Simulation summary

According to r2SCAN+U+rVV10, NiTeO4 (P2/m) has a slope of Eg versus pressure of -26.5 meV/GPa, a calculated dE_g/d ln V of 1.18 eV, a calculated slope of the minimum direct gap vs. ln(V/V0) of 1.18 eV, a slope of ln(magnetic moment) vs. ln(volume) of 0.00 and a modulus of hydrostatic compression of 44.6 GPa. Experimentally, LaN (Fm-3m) has a bulk modulus of 135.5 GPa (powder, high-pressure XRD). At the DFT-r2SCAN level, B1 lanthanum nitride shows a slope of Eg versus pressure of -42.2 meV/GPa, a calculated dE_g/d ln V of 5.54 eV, a calculated slope of the minimum direct gap vs. ln(V/V0) of 5.54 eV and a modulus of hydrostatic compression of 131 GPa. At the r2SCAN+rVV10 level, La4PtN2Te2 (C2/m) shows a slope of Eg versus pressure of 0.6 meV/GPa, a calculated dE_g/d ln V of -0.03 eV, a calculated slope of the minimum direct gap vs. ln(V/V0) of -0.04 eV and a modulus of hydrostatic compression of 59.0 GPa. At the r2SCAN+U level, cubic manganese hexafluorozirconate shows a slope of Eg versus pressure of -96.0 meV/GPa, a calculated dE_g/d ln V of 7.38 eV, a calculated slope of the minimum direct gap vs. ln(V/V0) of 7.29 eV, a slope of ln(magnetic moment) vs. ln(volume) of 0.02 and a modulus of hydrostatic compression of 76.9 GPa. According to DFT-r2SCAN, SrCaCr2O8 (I-4m2) has a slope of Eg versus pressure of -8.0 meV/GPa, a calculated dE_g/d ln V of 0.56 eV, a calculated slope of the minimum direct gap vs. ln(V/V0) of 0.56 eV and a modulus of hydrostatic compression of 70.4 GPa. At the DFT-r2SCAN level, TlHP2O7 (P2_1/c) shows a slope of Eg versus pressure of 114 meV/GPa, a calculated dE_g/d ln V of -6.08 eV, a calculated slope of the minimum direct gap vs. ln(V/V0) of -6.02 eV and a modulus of hydrostatic compression of 53.1 GPa. According to r2SCAN+U, MnCrSb2O8 (Cmmm) has a slope of Eg versus pressure of -14.7 meV/GPa, a calculated dE_g/d ln V of 2.78 eV, a calculated slope of the minimum direct gap vs. ln(V/V0) of 2.77 eV, a slope of ln(magnetic moment) vs. ln(volume) of 0.22 and a modulus of hydrostatic compression of 190 GPa. According to DFT-r2SCAN, LiLa2NbO6 (P2_1/c) has a slope of Eg versus pressure of 6.3 meV/GPa, a calculated dE_g/d ln V of -0.63 eV, a calculated slope of the minimum direct gap vs. ln(V/V0) of -0.46 eV and a modulus of hydrostatic compression of 101 GPa.